SbNbO4 [Cmc21], -0.8% biaxial strain in the (001) plane; SG4; atomic volume 14 Å^3/atom [lab value: unstrained SbNbO4 (Pna21): volume = 13.47 Å³/atom (diffraction)]
orthorhombic BaCdLa2O5 [Immm, No. 71]; DFT-PBEsol; atomic volume 17 Å^3/atom